Simulation summary

Q: What does HSE06 give for Rh at the Mg position in zinc-blende magnesium selenide (3.7% Rh substitution)?
A: The lattice constant a is 5.950 Å, the mean distance from the doped site to its 4 nearest neighbours is 2.541 Å and the change in volume per atom is -0.203 %.

Q: What does PBEsol give for rubidium lithium cadmium oxide (RbLiCd3O4) in Cm, #8?
A: The lattice constant a is 11.92 Å, the lattice constant b is 3.666 Å, the lattice constant c is 8.631 Å, the density is 5.956 g/cm³, the mean distance to the nearest neighbour is 2.164 Å and the β of the conventional cell is 133.1 °.

Q: What does r2SCAN give for Hf at the Ta position (next to 8 W) in intermetallic Ta4W3Ir in Pmmm, #47 (6.25% Hf substitution)?
A: The lattice constant a is 3.242 Å, the lattice constant b is 4.551 Å, the lattice constant c is 9.049 Å, the mean distance from the doped site to its 8 nearest neighbours is 2.830 Å and the change in volume per atom is 0.461 %.

Q: What does r2SCAN give for NaH3Si2O6 in Fdd2, #43?
A: The lattice constant a is 15.95 Å, the lattice constant b is 18.21 Å, the lattice constant c is 7.115 Å, the density is 2.291 g/cm³, the mean distance to the nearest neighbour is 1.405 Å and the mean distance from Na to its 5 nearest neighbours is 2.373 Å.
As measured, NaH3Si2O6 (Fdd2) has a = 15.979, b = 18.25, c = 7.169 Å (diffraction, on the paper's own axes) and a density of 2.26 g/cm³ (grumantite, X-ray density from cell).

Q: What does r2SCAN give for intermetallic TiZnGa in P-6m2, #187?
A: The lattice constant a is 4.199 Å, the lattice constant c is 2.959 Å, the density is 6.726 g/cm³, the mean distance to the nearest neighbour is 2.563 Å and the shortest distance between two atoms is 2.424 Å.

Task: estimate the PBEsol result for Pt at the Rh position in strontium rhodium oxide (SrRh2O6) in P-31m, #162 (1 out of 6).
Answer: lattice constant a 5.203 Å, lattice constant c 5.190 Å, mean distance from the doped site to its 6 nearest neighbours 1.963 Å and change in volume per atom 0.872 %

Q: What does r2SCAN give for Ti substituting for Y in 2H-YCuO2 in P63/mmc (1 in 8)?
A: The lattice constant a is 3.480 Å, the mean distance from the doped site to its 6 nearest neighbours is 2.122 Å and the change in volume per atom is -2.962 %.

Task: estimate the r2SCAN result for Sn substituting for Si (3-fold site) in La2CuSi2 in C2/m (1 in 12).
Answer: lattice constant a 11.28 Å, lattice constant b 4.307 Å, lattice constant c 10.92 Å, mean distance from the doped site to its 3 nearest neighbours 2.594 Å and change in volume per atom 1.955 %

Task: estimate the r2SCAN result for Au substituting for Pt in BaCaPtAl in R3m (25% Au).
Answer: lattice constant a 4.410 Å, lattice constant c 24.47 Å, mean distance from the doped site to its 3 nearest neighbours 2.624 Å and change in volume per atom 1.739 %

Task: estimate the r2SCAN result for YPd8Cu4 in C2/m.
Answer: lattice constant a 10.13 Å, lattice constant b 8.838 Å and lattice constant c 4.950 Å

Q: What does r2SCAN give for Na substituting for W (14-fold site) in W in Pm-3n (1 in 32)?
A: The lattice constant a is 5.057 Å, the mean distance from the doped site to its 14 nearest neighbours is 2.944 Å and the change in volume per atom is 0.141 %.

Q: What does r2SCAN give for hafnium tantalum carbide (HfTa3C3) in R3m, #160?
A: The lattice constant a is 6.318 Å and the lattice constant c is 30.79 Å.